Computed values

Formula & Space group & System & Functional & Remark & Result & experiment \\
\hline
CoCuSnBi (11$\bar{2}$0) & No. 156 & film thickness 4.1 Å & r2SCAN & - & surface energy σ 0.79 J m-2 & - \\
Y$_3$Zr$_3$TaN$_8$ & No. 166 & neutral vacant Zr site, 30 atoms/cell & optB88-vdW & - & N(E) within ~0.4 eV of E$_F$ 0.137 states/eV per atom & - \\
Nb$_2$PN & No. 194 & substitutional Se impurity at the P site, x_Se = 25% & vdW-DF-cx & - & N(E) within ~0.4 eV of E$_F$ 0.524 states/eV per atom & - \\
TiSn$_2$PtSe$_8$ & No. 10 & neutral vacant Se site (next to 1 Sn and 2 Ti), 24 atoms/cell & LDA & - & N(E) within ~0.4 eV of E$_F$ 0.242 states/eV per atom & - \\
MnRu2Sb & Fm-3m & - & PBEsol & - & N(E) within ~0.4 eV of E$_F$ 0.563 states/eV per atom; spin polarization around the Fermi energy 90.35 %; maximum local spin moment 3.495 μB & ordered moment = 4.4 μB (for Mn, neutron diffraction) \\
Mg$_3$Au$_2$In (101) & No. 123 & film thickness 9.5 Å & r²SCAN+D4 & doubtful: it includes the strain energy of another functional's geometry & surface energy σ 1.03 J m-2 & - \\
In$_3$GaP$_3$Sb & No. 38 & - & PET-OMat-S (machine-learned potential) & - & formation energy per atom -0.21 eV atom⁻¹ & - \\
Au$_2$AsPO$_8$ & No. 81 & - & WC & - & volume per atom 13.3 Å3/atom & - \\